Computed values

| crystal | space group | system | experimental value | theory | remark | result |
|---|---|---|---|---|---|---|
| Hg3Sb2S2Cl8 | C2/m, monoclinic | - | - | r2SCAN+D3(BJ) | - | bulk modulus 25 GPa |
| rutile WO2 | P42/mnm | (100) surface, 5.0 Å film | - | PET-OMAD-S (machine-learned potential) | - | surface energy 1.80 J/m2 |
| ordered Sc0.5In0.5N | P4/mmm, tetragonal | (110)-oriented surface, 9.2 Å film | - | DFT (PBE) | - | surface energy 0.86 J/m2 |
| PbSiGe2 | R3m | (11-20) surface, 12.7 Å film | - | r2SCAN+SOC | doubtful: it includes the strain energy of another functional's geometry | surface energy 0.71 J/m2 |
| Ca2SrF6 | Immm, orthorhombic | (110)-oriented surface, 13.0 Å film | - | PBE+D3(BJ) | - | electron affinity 1.36 eV |
| PdNiCo2Fe4 | Pmma, orthorhombic | - | - | MS2 | doubtful: it includes the strain energy of another functional's geometry | energy of mixing from Fe2CoNi and Fe2CoPd in the Pmma structure 49.63 meV/atom |
| Sn3Au4Sc4Ge | P-43m, cubic | - | - | PET-OMat-S (machine-learned potential) | - | transverse speed of sound in a polycrystal 2.167 km/s; elastic Debye temperature 255.5 K |
| Mg2Sb3 | P-3m1 | (11-20) surface, 7.2 Å film | - | r2SCAN meta-GGA | - | density of states within about 0.2 eV of the Fermi level 0.448 states/eV per atom |
| Sn2ZrS6 | C2/m, monoclinic | - | - | rev-vdW-DF2 | - | energy of formation -0.87 eV/atom |
| Ga2InP3 | P3m1, trigonal | tin substitutional on gallium (site 1 of 2), 1 in 8 | - | DFT (PBEsol) | doubtful | substitution energy 1.36 eV |
| CuSi2P3 | P3m1, trigonal | (11-20)-oriented surface, 5.6 Å film | - | DFT (PBE) | - | work function 5.12 eV |
| Al2InN3 | P3m1, trigonal | neutral fluorine in an interstitial position, 36-atom cell | - | TASK | doubtful | net spin moment of the cell 0.251 μB; largest spin moment on one atom 0.051 μB |
| PtPd3Ni2Si3 | Amm2 | - | - | PET-OMat-S (machine-learned potential) | - | volume 13.4 Å³/atom |
| ReSSe | P-3m1 | sheet, 4 layers | - | DFT-LDA | - | work function 4.52 eV |
| ordered Sn0.5Ge0.5 | F-43m, cubic | (110)-oriented surface, 11.0 Å film, hydrogen-capped | - | r2SCAN meta-GGA | - | ionization energy 4.61 eV |
| CsCl-type LiHg | Pm-3m | - | - | r2SCAN meta-GGA | - | density of states within about 0.4 eV of the Fermi level 0.298 states/eV per atom |
| RbSrAu10 | P6/mmm | - | - | SevenNet-0 (machine-learned potential) | - | elastic constant C44 14.79 GPa; highest zone-centre vibration of the computed cell 154.8 cm⁻¹; energy of mixing from RbAu5 and SrAu5 in the P6/mmm structure 4.423 meV/atom; Poisson's ratio (Hill average) 0.396; longitudinal speed of sound in a polycrystal 2.763 km/s; transverse speed of sound in a polycrystal 1.148 km/s |
| α-Al2O3 | - | (10-11)-oriented surface, 6.0 Å film | - | DFT (PBE) | - | ionization energy 8.07 eV |
| MoGeO4 | Cmmm | - | - | SevenNet-0 (machine-learned potential) | not the ground state; doubtful: it relaxed to a cell whose proportions differ from the given one's by over 8%; without LO-TO splitting | top optical phonon 726 cm-1 |
| InAlGa2O6 | R3, rhombohedral | - | - | HSE06@PBE | - | calculated band gap 4.35 eV |
| Ga3AlO6 | Cm | neutral Ga vacancy (site 2 of 3), 40-atom cell | - | optB86b-vdW | - | net spin moment of the cell 3 μB; largest spin moment on one atom 0.616 μB |
| zinc-blende BiGa | F-43m, cubic | neutral bismuth self-interstitial, 32-atom cell | - | AM05 | - | density of states within about 0.4 eV of the Fermi level 0.152 states/eV per atom |
| Co2Cu | P-3m1 | - | - | DFT (PBEsol) | - | energy of formation 0.07 eV/atom |
| scheelite-type YVO4 | I41/a | - | YVO4 (I41/amd): volume = 13.28 Å³/atom (diffraction) | DFT (PBE) | - | volume 12.1 Å³/atom |
| GaIn2As3 | P3m1, trigonal | neutral missing arsenic atom (next to 3 Ga and 1 In), 24-atom cell | - | r2SCAN meta-GGA | - | mean outward shift of the defect site's first shell of neighbours -0.096 Å; largest shift of a host atom 0.776 Å |
| CoNiSi4 | C2/m | (100) surface, 6.2 Å film | - | PET-OMAD-S (machine-learned potential) | - | surface energy 1.50 J/m2 |
| NiCoGeSi | Pmc2_1, orthorhombic | (010)-oriented surface, 11.6 Å film | - | DFT (PBEsol) | - | density of states within about 0.2 eV of the Fermi level 0.371 states/eV per atom |
| zinc-blende GaAs | - | (110)-oriented surface, 8.0 Å film | ionisation energy = 5.47 eV ((110) face, 300 K, photoelectric threshold) | PBE+SOC | - | ionization energy 4.85 eV |
| ordered Hf0.8Ti0.2C | R-3m, rhombohedral | boron substitutional on carbon (site 3 of 3), 20% B | - | DFT (PBEsol) | - | density of states within about 0.4 eV of the Fermi level 0.184 states/eV per atom |
| Al2GaAsSb2 | Imm2, orthorhombic | - | - | PBE0@PBE | - | calculated band gap 1.82 eV |
| PdPb2 | I4/mcm | Ni substituting for Pd, 1 in 8 | - | DFT (PBE) | - | substitution energy 0.92 eV |
| GaW4S8 | F-43m, cubic | (001)-oriented surface, 9.8 Å film | - | PW91 | doubtful: it includes the strain energy of another functional's geometry | surface energy 0.40 J/m2 |